Simulation summary

Formula & Space group & Case & lab value & Method & Remark & Result \\
\hline
ZrNi₂Cu₅Al₅ & Imm2 & - & - & PBE & - & formation energy from the elements -0.36 eV/atom \\
lanthanum hexaboride & Pm3̄m & at 8 gigapascals & LaB6 (CaB6 type, Pm-3m) at ambient pressure: a = 4.154 Å; LaB6 (Pm-3m) at ambient pressure: density 4.73 g/cm³ & r²SCAN & - & unit cell dimension a 4.096 Å; density 4.925 g/cc; mean nearest-neighbour distance 1.830 Å; smallest first-neighbour distance of boron 1.633 Å; longest B bond length in the first coordination shell 1.741 Å; volumetric strain -4.042 % \\
ZrNbN₂ & P3m1 & - & - & PET-MAD-S 1.6 (machine-learned potential) & - & average volume per atom 11.5 Å^3/atom \\
Li4Fe4As3Bi & P4mm & spins ferromagnetic & - & PBEsol & - & average volume per atom 15.1 Å^3/atom \\
Fe7Co4Ni3 & P4mm & +0.75% shear strain between [110] and [001] & - & PBEsol & - & average DOS within approximately ±0.4 eV of the Fermi level 1.059 states/eV per atom; spin polarization P close to the Fermi level -68.07 %; largest atomic spin magnetic moment 2.705 μ_B; strain energy 0.238 meV atom⁻¹; shear component of the stress tensor 0.917 GPa \\
WTiN₂ & P3m1 & - & - & PBE & - & electronic DOS g(EF) 0.586 states/eV per atom \\
HfSn₃O₈ & I4̄2m & - & - & HSE06 & - & computed minimum vertical band gap 3.643 eV \\
BeFeCo₂ & P4/mmm & - & - & PET-OMat-S (machine-learned potential) & without LO-TO splitting & maximum zone-center phonon frequency (no LO-TO splitting) 420 cm^-1 \\
silver & Fm3̄m & - & volume 17.06 Å³/atom (diffraction) & SCC-DFTB (tight binding) & - & average volume per atom 19.3 Å^3/atom \\
tetragonal rutile tin dioxide & - & uniaxially strained by +1.5% along [001], zero transverse strain & unstrained SnO2 (rutile (cassiterite), P42/mnm): highest zone-centre phonon 773 cm⁻¹ (Raman) & rigid-ion Morse (force field) & without LO-TO splitting & maximum zone-center phonon frequency (no LO-TO splitting) 843 cm^-1 \\
germanium monosulfide & - & atomically thin sheet, -1.5% uniaxial strain along the shortest lattice vector & - & PBE+D3 & - & electron affinity (EA) 3.36 eV \\
24R-silicon carbide & - & - & SiC (cubic, F-43m): smallest direct gap 6.0 eV (300 K) & optB88-vdW & - & computed minimum vertical band gap 2.974 eV \\
ordered Sn₀.₅Ge₀.₂₅Si₀.₂₅O₂ & Cmm2 & under biaxial strain of -3.6% in the (010) plane, other dimensions fixed & - & PBE & - & hole eff. mass (directional harmonic avg.) 1.574 m_0 \\
gallium(II) sulfide & R3̄m & ε_[11̄00] = -1%, uniaxial & - & PET-MAD-S 1.6+D3(BJ) (machine-learned potential) & - & frequency of the lowest Γ-point optical mode (negative values denote imaginary frequencies) 75.23 cm^-1 \\
Cr3Si-type Nb₃Sb & - & under biaxial strain of +1.6% in the (001) plane, other dimensions fixed & - & PBEsol & doubtful & average DOS within approximately ±0.2 eV of the Fermi level 0.491 states/eV per atom \\
CoPb3S4 & Cmmm & - & - & PBEsol & not the ground state & magnetic moment 0.34 μB per atom \\